Simulation summary

CoFeIr2 in P4/mmm
functional: DFT-HSE06
computed band gap: 0.00 eV

Cu6InSn in P4/mmm, 1/1 SL
functional: PBEsol+SOC
computed band gap: 0.00 eV

B2 CoFe
functional: DFT-PBEsol
computed band gap: 0.00 eV
measured: CoFe (phase not stated): band gap = 0 eV (metallic, no gap)

CoCuNiSi3 in R3m
functional: MS2
computed band gap: 0.00 eV

CrO2 in R3m
functional: LDA (VWN)
remark: doubtful: the gap is so narrow that the bands may be crossed or inverted
computed band gap: 0.08 eV

Cu3In in Pm-3m
functional: SG4
computed band gap: 0.00 eV

Ge2Nb2Ru3 in R3m
functional: DFT-PBEsol
remark: doubtful: the gap is so narrow that the bands may be crossed or inverted
computed band gap: 0.08 eV

CuCNSe in R3m
functional: DFT-PBEsol
computed band gap: 1.80 eV

GeP, isolated sheet, parallel-stacked bilayer, P on top of Ge
functional: HSE06+D3
computed band gap: 1.36 eV

Au3BaGa in I4mm
functional: DFT-r2SCAN
computed band gap: 0.00 eV

Al2Bi2Sn in I4/mmm
functional: DFT-PBEsol
computed band gap: 0.00 eV

AgCdNaS2 in P3m1
functional: DFT-HSE06
computed band gap: 0.92 eV

cubic SZn
functional: r2SCAN+D3(BJ)
computed band gap: 2.77 eV
measured: band gap = 3.68 eV (cubic, 298 K)

Bi2LuO8Y in P-1, 2/2 SL
functional: DFT-HSE06
remark: doubtful: the cell may not be fully relaxed
computed band gap: 2.36 eV

CsHTe in P21/m
functional: r2SCANh
computed band gap: 3.48 eV

At2Pb, isolated sheet, bilayer, parallel stacking, At above subsurface At
functional: TPSS
computed band gap: 1.96 eV

Ge4SeSTe2 in Pm, 2 + 2 superlattice
functional: DFT-HSE06
computed band gap: 0.26 eV

monoclinic Cu2S3Si
functional: DFT-HSE06
computed band gap: 2.44 eV
measured: band gap = 2.56 eV (powder)

AgAuO2 in P2/m, 1/1 SL
functional: sX-LDA
computed band gap: 0.51 eV

BrSbSr2 in R-3m
functional: r2SCAN50
computed band gap: 3.55 eV

PdPtV6 in Pm-3, 1/1 SL
functional: HSE12
computed band gap: 0.00 eV

AgAs2In3Se2 in P-4m2
functional: DFT-HSE06
computed band gap: 0.53 eV

CaMgNbN3 in C2
functional: DFT-HSE06
computed band gap: 2.26 eV

GePd2Pt2Si in P3m1, 1/1 SL
functional: OFR2
computed band gap: 0.00 eV